DFT results

Q: What does HSEsol give for MgCdS2 (P4/mmm)?
A: The average volume per atom is 18.6 Å^3/atom.

Q: What does r2SCAN+rVV10 give for Ag₂CuZn (P4mm)?
A: The lowest optical phonon frequency at Γ (imaginary shown as negative) is 100.5 cm⁻¹.

Task: estimate the rVV10 result for MgSnO₂ (I4mm) (+0.5% biaxial strain in the (100) plane).
Answer: average volume per atom 17.7 Å^3/atom

Q: What does HSE06 give for TiCu3 (Pmmn) (-1.5% uniaxial strain along [100]) (remark: without LO-TO splitting)?
A: The top zone-centre optical mode is 266 cm⁻¹.

Q: What does LAK give for Cs₂Na₂Mg₄SbAs₃ (I4mm) (-2.4% biaxial strain in the (001) plane)?
A: The computed bandgap energy is 1.32 eV.

Q: What does optB88-vdW give for AgCuV₂O₄ (P6̄m2)?
A: The magnetic moment per atom is 0.14 μB per atom.

Q: What does GGA-PBEsol give for Zn₂Si₂P₃As (C2)?
A: The enthalpy of formation is -0.28 eV atom⁻¹.

Q: What does r²SCAN give for MgLa2Y (P4mm) (+1.6% biaxial strain in the (001) plane)?
A: The a-axis lattice constant is 3.839 Å, the cell parameter along the c axis is 8.987 Å, the D_calc is 4.901 g/cm³, the average nearest-neighbor distance is 3.425 Å, the minimum first-shell coordination distance d_min of Y is 3.288 Å and the longest Y–X distance (X = first-shell neighbor) is 3.839 Å.

Q: What does PET-MAD-S 1.6 (machine-learned potential) give for wurtzite GaN (P63mc) (-2.4% uniaxial strain along [1-100])?
A: The isotropic average of the lattice thermal conductivity tensor at 300 K is 228.7 W/m-K, the κ_L (⊥ c, 300 K) is 227.7 W/m-K, the c-axis phonon thermal conductivity κ_ph at T = 300 K is 230.8 W/m-K and the directionally averaged lattice thermal conductivity at 300 K without isotope scattering is 309.8 W/m-K.
Measurements on GaN (P63mc) find a thermal conductivity of 2 W/(cm K) (single crystal, 1e+18 carriers per cm³, in the basal plane, 298 K, n-type, laser flash). Measurements on unstrained GaN (P63mc) find a thermal conductivity of 210 W/(m K) (300 K) and a thermal conductivity of 200 W/(m K) (along c).

Task: estimate the HISS result for Mo3Ni2 (C2/m).
Answer: average volume per atom 13.2 Å^3/atom

Q: What does mBEEF give for BaSnN2 (I-42d)?
A: The electron effective mass is 0.37 m0.

Q: What does GGA-PBEsol give for AgCuHgSiTe4 (I-4)?
A: The enthalpy of formation is -0.07 eV atom⁻¹.

Task: estimate the PET-OMAD-S (machine-learned potential) result for SrLaLiSSe₂ (Cmcm) (remark: without LO-TO splitting).
Answer: top zone-centre optical mode 394 cm⁻¹

Task: estimate the PET-OMAD-S (machine-learned potential) result for Pb2Hg4Se3S3 (P1) (+3% biaxial strain in the (001) plane, other dimensions held).
Answer: elastic strain energy 9.072 meV/atom and mean biaxial stress (tension positive) 1.635 GPa

Q: What does PET-OMat-S (machine-learned potential) give for Ta₅V (P4/mmm) (-1.5% uniaxial strain along [110])?
A: The elastic strain energy is 1.175 meV/atom and the applied uniaxial stress (σ > 0 for tension) is -1.427 GPa.

Task: estimate the PET-OMat-S (machine-learned potential) result for MgZrAuZn (F-43m).
Answer: average volume per atom 18.4 Å^3/atom

Q: What does rMS-RPBEl give for Mg₃HgO₄ (P3m1) (remark: doubtful)?
A: The harmonic mean of the directional hole effective masses is 0.891 m0.

Q: What does HSE06 give for La₂YScO₆ (R3)?
A: The harmonic mean of the directional hole effective masses is 1.472 m0, the modulus of rigidity (Hill average) is 51.55 GPa, the aggregate Young's modulus Y (VRH) is 137.0 GPa, the highest zone-center phonon frequency of the computed cell is 584.2 cm⁻¹, the energy of mixing ΔE_mix (reference states: LaScO₃ and LaYO₃, both in space group R3̄) is 6.430 meV/atom and the ν (Hill average) is 0.329.

Task: estimate the WC result for A15 V3Ge (Pm-3n).
Answer: DOS within ~0.2 eV of E_F 1.562 states/eV per atom

Task: estimate the r²SCAN result for CaZnGe (P6₃/mmc) (on the lattice of CaZnSi).
Answer: DOS within ~0.2 eV of E_F 0.205 states/eV per atom, direction-averaged Drude plasma frequency 1.535 eV, free-carrier plasma energy in the ab plane 1.676 eV, bare c-axis plasma frequency ω_p,c 1.204 eV, direction-averaged ρλ 88.80 10⁻¹⁶ Ω m² and bulk resistivity × MFP, basal plane 88.95 10⁻¹⁶ Ω m²

Q: What does GGA-PBEsol give for GaBP₂ (P3m1) (+3% biaxial strain in the (0001) plane, other dimensions held)?
A: The lowest optical phonon frequency at Γ (imaginary shown as negative) is 70.13 cm⁻¹.

Q: What does r2SCAN+D3(BJ)-ATM give for SrMgPdSi₂ (I4̄m2)?
A: The enthalpy of formation is -0.60 eV atom⁻¹.

Q: What does SevenNet-0+D3(BJ) (machine-learned potential) give for In₂AlPSb₂ (Imm2)?
A: The average volume per atom is 29.4 Å^3/atom.

Q: What does GGA-PBEsol give for V₂MoN₃ (R32) (on the lattice of Ta2MoN3)?
A: The DOS within ~0.2 eV of E_F is 0.516 states/eV per atom.

Q: What does r²SCAN give for Nb3VSi2C2 (P3m1)?
A: The D_calc is 6.416 g/cm³, the average nearest-neighbor distance is 2.271 Å, the a-axis lattice constant is 3.167 Å, the cell parameter along the c axis is 12.21 Å and the average distance from the Si site to its 12 nearest neighbors is 2.894 Å.

Q: What does GGA-PBEsol give for Fe₈SbAs₂P (Imm2)?
A: The average volume per atom is 12.6 Å^3/atom.

Task: estimate the LAK result for Sn₂GeSi (C2).
Answer: enthalpy of formation 0.10 eV atom⁻¹

Task: estimate the LDA result for CuPt₃ (Pmmm).
Answer: DOS within ~0.2 eV of E_F 1.311 states/eV per atom and average v_F 2.795 10⁵ m/s

Task: estimate the HISS result for ZrNb₂Si₂C₅ (R3m).
Answer: computed bandgap energy 0.00 eV

Q: What does PBEsol+DMFT give for 3R-MoTe₂?
A: The maximum long-time d-shell magnetic moment in the paramagnetic phase is 0.000 μB and the maximum instantaneous local moment of a d shell is 1.786 μB.

Task: estimate the r2SCAN+D3(BJ)-ATM result for ZnCd2Al3Bi3Te3 (Cm).
Answer: electron effective mass 0.04 m0

Q: What does GW (G0W0@r2SCAN) give for MgSiO₃ (R32)?
A: The computed bandgap energy is 8.30 eV.
Experimentally, MgSiO3 (enstatite, Pbca) has a band gap of 8.8 eV (300 K, normal-incidence specular reflectance).